Calculated properties

r2SCAN+rVV10 run on half-Heusler LuPtSb [F-43m] finished: shear modulus of elasticity = 58 GPa, Young's modulus E = 150 GPa
DFT (r2SCAN) run on As₂CsPd₂ [No. 139] finished: total magnetic moment per atom = 0.00 Bohr magnetons per atom
r2SCAN+rVV10 run on LiMn2AsTe [P4/nmm] finished: density = 4.79 g/cc, atomisation energy per atom = 3.46 eV/atom
DFT (PBE) run on Th2S3-type O₃Ti₂ finished: shear modulus of elasticity = 145 GPa, Young's modulus E = 360 GPa; vs experimental value: O3Ti2 (R-3c): shear modulus = 94.5 GPa
r2SCAN+U run on F₃V [No. 191] finished: density = 2.86 g/cc, ΔE vs. competing phases = 15 meV atom⁻¹; vs experimental value: F3V (hexagonal, R-3c): density = 3.363 g/cm³
DFT (r2SCAN) run on Al₂CoRu [No. 225] finished: formation enthalpy = -0.64 eV/atom
r2SCAN+U run on Sr2NiMoO6 [I4/m] finished: theoretical Eg = 2.58 eV; vs experimental value: Sr2NiMoO6 (I4/m): band gap = 2.1 eV (nanostructure, optical absorption)
DFT (r2SCAN) run on Ca2ScIrO6 [C2/m] finished: formation enthalpy = -2.62 eV/atom
DFT (r2SCAN) run on CuZn [No. 65] finished: B0 = 134 GPa; vs experimental value: CuZn (phase not stated): bulk modulus = 116.2 GPa (293 K, cubic, from single-crystal elastic constants)
DFT (r2SCAN) run on UBe2Si2 [C2/m] finished: cell volume per atom = 16.0 Å³/atom
r2SCANh run on LaS₃Sc [No. 62] finished: cell volume per atom = 22.8 Å³/atom
r2SCAN+rVV10 run on LaO₃Sb [No. 14] finished: total magnetic moment per atom = 0.00 Bohr magnetons per atom
r2SCAN+D4 run on Ge2ClF7 [Cm] finished: cell volume per atom = 17.4 Å³/atom
DFT (r2SCAN) run on Ag2CoF5 [C2/c] finished: largest local moment = 2.99 Bohr magnetons, saturation magnetization = 0.00 T, FM stabilisation energy against the most favourable competing order = -53 meV per magnetic atom
DFT (PBE) run on CrH₂ [No. 225] finished: largest local moment = 1.18 Bohr magnetons, saturation magnetization = 0.00 T, magnitude of the spin polarisation of the Fermi-level density of states = 0.0 %, FM stabilisation energy against the most favourable competing order = -68 meV per magnetic atom
r2SCAN+rVV10 run on BaHgSe₂ [No. 62] finished: density = 6.77 g/cc, atomisation energy per atom = 3.44 eV/atom
DFT (r2SCAN) run on MnFe2Se4 [I222] finished: cell volume per atom = 25.0 Å³/atom
DFT (PBE) run on Ta5WB4 [P4/m] finished: formation enthalpy = -0.68 eV/atom
r2SCAN+D3 run on CuS₂Sc [No. 156] finished: density = 4.03 g/cc, ΔE vs. competing phases = -30 meV atom⁻¹
hybrid DFT (HSE06) run on Ba₂OS [No. 166] finished: theoretical Eg = 3.05 eV
DFT (r2SCAN) run on HNi₂Zr₂ [No. 6] finished: formation enthalpy = -0.45 eV/atom
r2SCAN+rVV10 run on AuCs [No. 221] finished: formation enthalpy = -0.32 eV/atom
hybrid DFT (HSE06) run on KSr2ScSe4 [P2/c] finished: theoretical Eg = 2.60 eV
DFT (r2SCAN) run on BrCu [No. 129] finished: cell volume per atom = 22.8 Å³/atom; vs experimental value: BrCu (F-43m): volume = 23.09 Å³/atom (diffraction)